We ran GFN1-xTB (tight binding) on AlB$_5$P$_5$As [Pm] (under uniaxial strain of +1% in the [010] direction) and found that its average volume per atom is 14 A^3/atom. When TiAg [P-3m1] (2 + 2 superlattice) is calculated with DFT (PBEsol), the average volume per atom is 17 A^3/atom. When TiAg (P4/mmm) is measured, the volume is 17.17 Å³/atom (diffraction). When chalcopyrite SnZnN$_2$ is calculated with mBJ, the calculated electronic band gap is 1.0 eV. When RhScAl2S6 [R-3] is calculated with vdW-DF2, the E$_{form}$ is -1.2 eV per atom.